formula & space group & theory & volume [Å³/atom] & observed \\
\hline
Al5GaN6 & P31m & GGA-PBE & 11 & - \\
ScYN2 & C2/m & GGA-PBE & 13 & - \\
diaspore (HAlO2) & Pnma & GGA-PBEsol & 7 & volume = 7.37 Å³/atom (diffraction) \\
SiGe2N4 & P21/m & GGA-PBEsol & 12 & - \\
ZnHf4Si & I422 & PET-OMAD-S (machine-learned potential) & 19 & - \\
GeSiO4 & P21 & PET-OMAD-S+D3(BJ) (machine-learned potential) & 15 & - \\
RuCoPdNiSi8 & Cm & MACE-MPA-0 (machine-learned potential) & 14 & - \\
ScAlIn2O6 & Cm & LDA & 12 & - \\
Au & Im-3m & GGA-PBE & 18 & Au (Fm-3m): volume = 16.88 Å³/atom (293 K, diffraction) \\
Nb2S5 & Pmmn & r2SCAN+D3(BJ) & 28 & - \\
Sn2Zn2Ba & P4/nmm & GGA-PBEsol & 25 & volume = 24.92 Å³/atom (diffraction) \\
Zn2CdS3 & I-4m2 & PET-MAD-S 1.6+D3(BJ) (machine-learned potential) & 21 & - \\
alpha-quartz silica & - & Vashishta (force field) & 13 & volume = 12.57 Å³/atom (diffraction) \\
BaSrZr2O6 & I-42m & GGA-PBE & 15 & - \\
α-lithium aluminum oxide & R-3m & rigid-ion Morse (force field) & 8 & LiAlO2 (P41212): volume = 10.52 Å³/atom (diffraction) \\
γ′-tetrairon nitride & - & MACE-MPA-0 (machine-learned potential) & 11 & Fe4N (P-43m): volume = 10.89 Å³/atom (diffraction) \\
SnZrBa2O6 & P4/mmm & GGA-PBEsol & 14 & - \\
ZnYAsO & P4/nmm & GGA-PBE & 18 & - \\
AgCuIn4 & I422 & GGA-PBEsol & 20 & - \\
Ru5Ni & Pmn21 & GGA-PBE & 13 & - \\
BeCo & Pm-3m & MACE-MPA-0 (machine-learned potential) & 9 & volume = 8.85 Å³/atom (diffraction) \\
Sn4SeS7 & P3m1 & MACE-MPA-0+D3(BJ) (machine-learned potential) & 23 & - \\
vacancy-ordered double perovskite Cs2PtCl6 & Fm-3m & r2SCAN+SOC & 31 & volume = 29.35 Å³/atom (diffraction) \\
SnSi5 & Amm2 & PET-MAD-S 1.6 (machine-learned potential) & 22 & - \\